Simulation summary

formula & space group & case & experimental value & method & remark & result \\
\hline
MgZnCd2Te4 & #8 & -3% biaxial strain in the (010) plane & - & DFT (PBEsol) & doubtful & εs 10.5 \\
Ni3Sb & Pm-3m & - & - & DFT (r2SCAN) & - & electron-phonon coupling constant λ 0.405; electronic mean free path at T = 300 K 3.417 nm \\
Ga2Al2As3Sb & #5 & - & - & GFN1-xTB (tight binding) & without LO-TO splitting & highest optical phonon frequency at Γ 339 1/cm \\
NiCuTe & #216 & -3% biaxial strain in the (001) plane, other dimensions held & - & DFT (r2SCAN) & without LO-TO splitting & highest optical phonon frequency at Γ 250 1/cm \\
Mg2Hg2SSe3 & #156 & -3% biaxial strain in the (10-10) plane & - & HISS & without LO-TO splitting & highest optical phonon frequency at Γ 367 1/cm \\
RbK2LuBr6 & #146 & - & - & hybrid DFT (HSE06) & - & computed band gap 5.68 eV \\
Li2BaS2 & I4/mmm & - & - & hybrid DFT (HSE06) & - & a 3.954 Å; lattice parameter c 12.86 Å; mass density 3.556 g/cc; mean nearest-neighbor separation 2.611 Å \\
Fe6InSi & #123 & - & - & PET-OMat-S (machine-learned potential) & - & stiffness matrix element C44 120.4 GPa; Poisson's ratio (Hill) 0.333; longitudinal wave velocity of the polycrystalline aggregate 4.957 km/s; aggregate shear-wave velocity VS 2.480 km/s; elastic Debye temperature θD 358.3 K \\
RbCs5P2 & P3m1 & - & - & hybrid DFT (HSE06) & - & computed Eg (direct) 0.638 eV \\
Na8Se3O & #221 & - & - & DFT (PBEsol) & - & average ε∞ 3.995; n∞ (orientational average) 1.999; birefringence (ne − no) 0.000 \\
beta-Ga2O3 & #12 & -1.2% biaxial strain in the (100) plane & unstrained Ga2O3 (C2/m): refractive index = 1.84 (single crystal, at 980 nm, lower of two values); unstrained Ga2O3 (β, C2/m): electronic permittivity = 3.6 & DFT (r2SCAN) & - & minimum optical phonon frequency ω_min at the Γ point (imaginary modes negative) 109.2 1/cm; average ε∞ 3.750; n∞ (orientational average) 1.937 \\
FeAl & #221 & - & - & PBEsol+SOC & - & total magnetic moment per atom 0.35 μ_B/atom \\
TaRh2Al & #139 & - & - & DFT (PBEsol) & without LO-TO splitting & highest optical phonon frequency at Γ 314 1/cm \\
Cr2Mn3Al & #123 & at 10 GPa & - & hybrid DFT (HSE06) & - & DOS within ~0.2 eV of EF 0.224 states/eV per atom \\
B2 ScIr & Pm-3m & - & - & WC & - & computed band gap 0.00 eV \\
half-Heusler ScPtSb & #216 & -2% biaxial strain in the (110) plane & - & hybrid DFT (HSE06) & - & computed Eg (direct) 1.352 eV \\
InAlO3 & #160 & +0.5% uniaxial strain along [11-20] & - & r2SCAN+rVV10 & - & average volume per atom 10.8 Å³ per atom \\
Ga3Al2PAs4 & #160 & - & - & WC & doubtful: it includes the strain energy of another functional's geometry & formation energy -0.40 eV per atom \\
ScIrGa2 & Cmcm & +3% uniaxial strain along [010], other dimensions held & - & vdW-DF2 & doubtful: it relaxed to a cell whose proportions differ from the given one's by over 8% & DOS within ~0.2 eV of EF 0.717 states/eV per atom; strain energy per atom 6.809 meV per atom; uniaxial normal stress (compression negative) 3.927 GPa \\
Mg5CdZn4Sn2 & #139 & - & - & DFT (PBEsol) & - & average volume per atom 19.4 Å³ per atom \\
Na6O2S & P-31m & - & - & DFT (r2SCAN) & - & VRH shear modulus G 15.49 GPa; Young's modulus (Voigt–Reuss–Hill average) 39.59 GPa; stiffness matrix element C11 56.97 GPa; stiffness matrix element C12 23.28 GPa; stiffness matrix element C13 21.85 GPa; stiffness matrix element C33 31.98 GPa \\
Au5Cu & P4/mmm & - & - & DFT (PBEsol) & - & average volume per atom 16.1 Å³ per atom \\
MAX-phase V2GaC & - & -1.5% biaxial strain in the (0001) plane & - & MS-PBEl & - & average volume per atom 11.6 Å³ per atom \\
CoP2O6 & P-31m & - & - & hybrid DFT (HSE06) & not the ground state; doubtful & effective mass of electrons 4.71 m_0 \\
SiGeN2O & #1 & - & - & DFT (r2SCAN) & - & average volume per atom 12.2 Å³ per atom \\
cubic ZrAl3 & - & at 12 GPa & ZrAl3 (I4/mmm) at ambient pressure: volume = 17.26 Å³/atom (diffraction) & EAM (force field) & - & average volume per atom 16.4 Å³ per atom \\
Pt4AlGa3Ge4 & #215 & -1% uniaxial strain along [001] & - & hybrid DFT (HSE06) & - & average volume per atom 17.6 Å³ per atom \\
ScZrSi4 & F-43m & - & - & hybrid DFT (HSE06) & - & computed band gap 0.00 eV \\
Rb2Li2ZrTe4 & #21 & - & - & DFT (r2SCAN) & - & computed band gap 1.94 eV \\
B3PAsSb & P3m1 & - & - & hybrid DFT (HSE06) & - & computed Eg (direct) 2.205 eV; reciprocal of the direction-averaged inverse hole effective mass 0.243 m_0 \\
Nb4VZn & #38 & - & - & OFR2 & - & computed band gap 0.00 eV \\
Mo2GaC MAX phase & - & +1% uniaxial strain along [1-100] & - & LAK & - & DOS within ~0.2 eV of EF 0.519 states/eV per atom \\